First-principles data

Within Stillinger-Weber (force field), Cd2Zn4TeSSe4 (No. 1) is found to have a polycrystalline shear modulus in the Voigt-Reuss-Hill approximation of 32.04 GPa, a Young's modulus (Voigt–Reuss–Hill average) of 82.81 GPa, a maximum phonon frequency at Γ (simulation cell) of 413.2 1/cm, a ΔH_mix relative to CdZn2SSe2 (Cm) and CdZn2TeSe2 (Cm) of 7.539 meV/atom, a ν_VRH of 0.292 and an isotropic aggregate VP of 4.510 km s⁻¹. Within DFT (PBEsol), Mg3Zn2S3Se2 (R3m) (-0.75% uniaxial strain along [1-100]) (remark: without LO-TO splitting) is found to have an ω_max(Γ) of 382 1/cm. KAuSi2 (P4/mmm) was studied in DFT (PBEsol) (remark: doubtful: the cell is unstable against strain in DFT), where its elastic constant C11 equals 13.30 GPa, its elastic constant C12 equals 6.34 GPa, its elastic constant C13 equals -0.63 GPa, its elastic constant C33 equals 221.5 GPa and its elastic constant C44 equals -10.74 GPa. Within r2SCAN meta-GGA, Pt5In (P-62m) is found to have a density of states within about 0.2 eV of the Fermi energy of 1.003 states/eV per atom, an orientationally averaged unscreened plasma frequency of 4.796 eV, a free-carrier plasma energy in the ab plane of 4.900 eV, an ωp ∥ c of 4.583 eV, a ρ0λ averaged over transport directions of 10.24 10⁻¹⁶ Ω m² and a basal-plane ρλ of 10.05 10⁻¹⁶ Ω m². CsMgN3O6 (R3) was studied in r2SCAN0+SOC, where its theoretical energy gap equals 5.92 eV. Within DFT (PBEsol), NaSr2AcTe2Se2 (No. 10) (remark: doubtful) is found to have an average electronic part of the relative permittivity of 6.126 and a zero-frequency electronic refractive index (directional average) of 2.475. Within HSE06 hybrid DFT, SnSeS4 (No. 10) (at a pressure of 2 GPa) is found to have a theoretical minimum direct energy gap of 2.085 eV. Nb2Pt (No. 140) (at a pressure of 12 GPa) was studied in DFT-LDA, where its density of states within about 0.2 eV of the Fermi energy equals 0.949 states/eV per atom. Within AM05, NaLiBe2Sb2 (No. 164) (+3.6% [11-20] uniaxial strain) is found to have a lowest zone-center optical phonon frequency (negative if imaginary) of 48.27 1/cm. Within PBE0+SOC, Cs2CaH2F2 (I4/mmm) (at 1 GPa) is found to have a lowest zone-center optical phonon frequency (negative if imaginary) of 52.47 1/cm. Within GAM, Ba2LaNbO6 (No. 12) is found to have an average electronic part of the relative permittivity of 4.809 and a zero-frequency electronic refractive index (directional average) of 2.193. CdHgMn2Te4 (No. 156) (in the CdHgZn2Te4 lattice) was studied in HSE06 hybrid DFT (remark: without LO-TO splitting), where its ω_max(Γ) equals 207 1/cm. Al3TaO7 (No. 20) was studied in HSEsol (remark: doubtful), where its hole effective mass (harmonic mean over directions) equals 2.673 m₀. Ca2ZnO2ClBr (I4mm) (on the lattice of Sr2ZnO2ClBr) was studied in DFT (PBEsol) (remark: without LO-TO splitting), where its ω_max(Γ) equals 506 1/cm. Within CAM-B3LYP, InGa3N4 (No. 160) is found to have a theoretical energy gap of 4.76 eV. As measured, In0.25Ga0.75N (alloy, wurtzite, P63mc) has a band gap of 2.71 eV (film, spectroscopic ellipsometry). Ti6Al2C (No. 189) was studied in GAM, where its formation enthalpy equals -0.27 eV/atom. Within DFT (PBEsol), TiHf (No. 123) is found to have a formation enthalpy of 0.11 eV/atom. Within r2SCAN meta-GGA, CoNiCuAl3 (No. 156) (+0.8% (11-20) biaxial strain) is found to have a (11-20) out-of-plane strain of -0.497 %. Ir2P2TeS (No. 4) was studied in HSE06 hybrid DFT, where its maximum phonon frequency at Γ (simulation cell) equals 440.2 1/cm and its ΔH_mix relative to IrPTe (P213) and IrPS (P213) equals 96.01 meV/atom. Ti2CN4 (No. 164) was studied in PET-OMAD-S (machine-learned potential) (remark: without LO-TO splitting), where its ω_max(Γ) equals 2076 1/cm. Ca2ZnWO6 (No. 87) was studied in DFT-LDA, where its formation enthalpy equals -2.80 eV/atom. Within DFT (PBEsol), beta-lutetium disilicate (at a pressure of 16 GPa) (remark: without LO-TO splitting) is found to have an ω_max(Γ) of 1121 1/cm. strontia (No. 194) (input structure in space group P63/mmc) was studied in r2SCAN meta-GGA (remark: without LO-TO splitting), where its ω_max(Γ) equals 319 1/cm. In experiments on SrO (Fm-3m), the highest zone-centre phonon is 224 cm⁻¹. Within r2SCAN meta-GGA, BaZrWO6 (P312) is found to have a density ρ of 5.896 g/cm^3, a mean nearest-neighbor separation of 2.032 Å, a lattice parameter a of 5.415 Å, a c-axis lattice parameter of 5.639 Å and an average distance from the Zr site to its 6 nearest neighbors of 2.089 Å. Within r2SCAN meta-GGA, MgHfCoGa (No. 216) (in the MgHfRhGa lattice) is found to have a lowest zone-center optical phonon frequency (negative if imaginary) of 137.3 1/cm. SnSi2 (No. 119) (-2% (001) biaxial strain) was studied in DFT (PBEsol), where its strain energy per atom equals 7.889 meV/atom and its mean in-plane stress σ∥ (positive = tensile) equals -2.575 GPa. Rb2CaZnF6 (No. 225) was studied in r2SCAN meta-GGA, where its theoretical minimum direct energy gap equals 6.610 eV. Within r2SCAN0, Cd5PbSSe5 (No. 146) (in the Cd5HgSSe5 lattice) (remark: doubtful: a control may not isolate what it is meant to, or may not be quite as described) is found to have a theoretical minimum direct energy gap of 3.037 eV. Zn3In2O6 (No. 160) (+1.5% (0001) biaxial strain) was studied in r2SCAN meta-GGA, where its cell volume per atom equals 12.9 Å^3/atom. Within PET-MAD-S 1.6 (machine-learned potential), Cs2AgNbSe4 (Fddd) is found to have a formation enthalpy of -1.15 eV/atom. Within vdW-DF2, V3PtS3Se5 (No. 156) (in the Sn3PtS3Se5 lattice) is found to have a magnetic moment of 0.29 Bohr magnetons per atom. Cs3RbCu2P2 (No. 6) ((100) biaxial strain, ε∥ = -3.6%, ε⊥ = 0) was studied in r2SCAN meta-GGA (remark: doubtful), where its static relative permittivity equals 11.3.